At the GFN1-xTB (tight binding) level, Ge5C3 [P3m1] shows a lowest optical-branch frequency at the BZ center (negative for an imaginary mode) of 47.12 1/cm.
According to PET-OMat-S (machine-learned potential), MnFe$_{2}$CoNi$_{8}$ [P4/mmm] (-3% uniaxial strain along [001]) has an E(ε) − E(0) of 4.667 meV per atom and a σ (uniaxial, tension positive) of -4.296 GPa.
At the GGA-PBEsol level, ScTaO$_{4}$ [Cmmm] shows a harmonic average of the effective mass of holes over crystal directions of 2.112 m0, a Hill-averaged shear modulus G$_{H}$ of 95.18 GPa, an E$_{VRH}$ of 246.9 GPa, a polycrystalline Poisson's ratio ν (Hill average) of 0.297 and a longitudinal wave velocity of the polycrystalline aggregate of 6.976 km/s.
According to EAM (force field), CoNi$_{2}$Al$_{3}$ [P4/mmm] (-1% biaxial strain in the (001) plane) has an E(ε) − E(0) of 1.489 meV per atom and an average of the two in-plane principal stresses (tension taken as positive) of -2.095 GPa.
According to MACE-MPA-0 (machine-learned potential), InGaSTe [Pm] has a formation enthalpy of -0.39 eV per atom.
At the r²SCAN level, ordered In$_{0.75}$Ga$_{0.25}$ [Cmmm] (-1.5% biaxial strain in the (100) plane) shows an average volume per atom of 23.9 Å^3/atom.
According to GGA-PBEsol, GaP (+1% biaxial strain in the (110) plane) (remark: without LO-TO splitting) has a highest phonon wavenumber at q = 0 (without LO–TO splitting) of 353 1/cm. Measurements on unstrained GaP (F-43m) find a highest zone-centre phonon of 364.2 cm⁻¹ (far-infrared ellipsometry).
At the GGA-PBE level, Mg$_{3}$SiO$_{5}$ [R3m] shows an average volume per atom of 11.2 Å^3/atom.